crystal	space group	case	functional	volume [A^3/atom]	measured
FeNi2Te4	C2/m	-	PBEsol	19.2	-
Mg2Cd3S4Se	R3m	-1.5% biaxial strain in the (10-10) plane	HSE06	24.7	-
Ti₂Hf₂CN₃	P4mm	-	r2SCAN	10.9	-
rock-salt NbC	Fm-3m	+2.25% uniaxial strain along [111]	LDA	11.2	unstrained NbC (Fm-3m): volume 11.16 Å³/atom (diffraction)